| Compound | Space group | Case | Functional | Result | expt. |
|---|---|---|---|---|---|
| ScPd5Se | P4/mmm | - | DFT-r2SCAN | reflectance at a wavelength of 450 nm 52 %; reflectance at a wavelength of 550 nm 55 %; reflectance at a wavelength of 633 nm 58 %; reflectance at a wavelength of 650 nm 58 % | - |
| Ba2FeIr3O12 | R-3m | - | DFT-r2SCAN | DOS at EF with SOC 0.29 per eV per atom | - |
| Lu5Ge3O | P63/mcm | - | DFT-r2SCAN | Bader volume averaged over Lu sites 15.1 Å3; Bader volume averaged over Ge sites 29.3 Å3; Bader volume averaged over O sites 12.8 Å3 | - |
| ZnAu4Sr2Si3 | No. 115 | - | DFT-r2SCAN | hyperbolic window width 0.00 eV; average interband dielectric loss factor ε″ over the 800–2500 nm band 24 | - |
| Au6Pd2Ta | No. 12 | - | DFT-r2SCAN | plasma frequency ωp 3.65 eV; r.m.s. Fermi speed 3.80 ×10⁵ m/s; ρ0λ product 16.0 ×10⁻¹⁶ Ω m²; plasma frequency along the direction where it is lowest 3.50 eV; largest principal value of ωp 3.80 eV; ρλ along the most favorable axis 14.6 ×10⁻¹⁶ Ω m² | - |
| PtIrB | No. 11 | - | DFT-r2SCAN | real part of the relative permittivity at 633 nm -9.4; imaginary permittivity ε″ at 633 nm 17 | - |
| Pt3U3Sb4 | No. 220 | - | DFT-r2SCAN | modulus of the U atomic spin moment with SO coupling 1.97 μ_B | - |
| NiMnHf4P2 | No. 6 | - | DFT-r2SCAN | formation energy -0.88 eV/atom | - |
| ZrIrAs | Imm2 | - | DFT-HSE06 | calculated Eg 0.00 eV | - |
| Ru2FeV3 | No. 123 | 99Ru nuclear gamma resonance (NGR) spectrum | DFT-r2SCAN | Ru isomer shift relative to Ru metal 0.12 mm/s; signed quadrupole coupling constant (QCC) of Ru 0.09 mm/s; principal component of the electric field gradient at the ruthenium site 1.14 ×10²¹ V/m²; EFG asymmetry (Ru) 0.00 | - |
| Ir2Y3 | No. 167 | - | DFT-r2SCAN | real part of the relative permittivity at 633 nm 4.1; imaginary permittivity ε″ at 633 nm 17 | - |
| Rb2LiCmBr6 | No. 225 | - | r²SCAN+rVV10 | total magnetic moment 7 μB per formula unit; net magnetization 0.25 T | - |
| Ga2MgBr4 | No. 12 | - | DFT-HSE06 | calculated minimum direct band gap 3.43 eV; calculated Eg (with SOC) 3.23 eV | - |
| RhMnP2 | No. 26 | - | DFT-r2SCAN | formation energy -0.63 eV/atom | - |
| IrKH2Cl8 | No. 2 | - | r²SCAN+rVV10 | nearest-neighbour H–Cl distance 1.31 Å; nearest-neighbour Ir–Cl distance 2.27 Å; nearest-neighbour K–Cl distance 3.32 Å | - |
| C14H22Cl4N4 | No. 2 | - | r²SCAN+rVV10 shifted to the HSE06 gap | long-wavelength limit of the optical refractive index n∞ 1.71; high-frequency relative permittivity 2.93; n(589 nm) 1.75; birefringence in the long-wavelength limit 0.217; birefringence value (Δn) at λ = 589 nm 0.238; Abbe number Vd 30 | - |
| WMnRh2 | I4/mmm | - | DFT-r2SCAN | nearest-neighbour Mn–Rh distance 2.69 Å; nearest-neighbour W–Rh distance 2.69 Å | - |
| OsOF5 | No. 33 | - | r²SCAN+rVV10 | mean atomic volume 13.0 Å^3/atom | volume 13.79 Å³/atom (133 K, diffraction) |
| NiPd3 | Pm-3m | - | DFT-r2SCAN | net magnetization 0.42 T; electron spin polarisation at εF -71 % | - |
| Ru2Sm3Ge2 | No. 57 | - | DFT-r2SCAN | reflectance at a wavelength of 450 nm 53 %; reflectance at a wavelength of 550 nm 55 %; reflectance at a wavelength of 633 nm 55 %; reflectance at a wavelength of 650 nm 55 % | - |
| OsLiCsCl6 | No. 149 | - | DFT-HSE06 | calculated Eg 1.54 eV | - |
| Ga5PdZr | No. 123 | - | DFT-r2SCAN | number of electrons in occupied 4p states per Ga atom 2.0; occupied Ga 4p band centre relative to EF -4.19 eV | - |
| Pd13Mg3 | No. 38 | - | DFT-r2SCAN | plasma frequency ωp 4.15 eV; r.m.s. Fermi speed 3.38 ×10⁵ m/s; ρ0λ product 11.4 ×10⁻¹⁶ Ω m²; plasma frequency along the direction where it is lowest 3.98 eV; largest principal value of ωp 4.29 eV; ρλ along the most favorable axis 10.6 ×10⁻¹⁶ Ω m² | - |
| WMnCoO6 | No. 163 | - | r²SCAN+U | magnetic moment on the cobalt atom 2.65 μ_B; magnetic moment on the manganese atom -2.56 μ_B | - |
| C13H4F5N | P-1 | - | r²SCAN+rVV10 shifted to the HSE06 gap | refractive index n at 37° from [010] (λ = 589 nm) 1.50; n(589 nm) at 33° from the a axis 2.13; n at 589 nm along the indicatrix axis 18° from the crystallographic c axis 2.56 | - |
| Bi2InRhO6 | P21/c | - | DFT-r2SCAN | hull distance 45 meV/atom; cohesive energy 4.23 eV/atom; mass density 9.24 g/cm^3; ΔEf with SOC -1.197 eV/atom | - |
| PbLi2GeBr6 | No. 146 | - | r²SCAN+rVV10 | nearest-neighbour Li–Br distance 2.60 Å; nearest-neighbour Ge–Br distance 2.66 Å; nearest-neighbour Pb–Br distance 2.95 Å | - |
| Ti3NiRu2 | P4/mmm | - | DFT-r2SCAN | Bader volume averaged over Ti sites 9.5 Å3; Bader volume averaged over Ni sites 16.5 Å3; Bader volume averaged over Ru sites 19.9 Å3 | - |
| C2H3Cd2N3O5S | C2/c | - | r²SCAN+rVV10 | formation energy -0.80 eV/atom | - |
| MnAs2F12 | No. 122 | - | r²SCAN+U | electron band mass 0.93 m_e | - |
| C28H24N8O10Zn | P-1 | - | r²SCAN+rVV10 | conduction-band effective mass at 11° to the b direction 3.3 m_e; effective electron mass at 9° to the [1−11] direction 26 m_e; effective electron mass at 18° to the [10−1] direction 49 m_e | - |
| LiCaBr3 | P21/m | - | r²SCAN+SOC | valence-band spin splitting 0.00 meV; k-linear spin-splitting coefficient of the valence band 0.00 eV Å; spin-orbit-induced spin splitting in the conduction band 0.00 meV; spin-splitting parameter α of the conduction band 0.00 eV Å | - |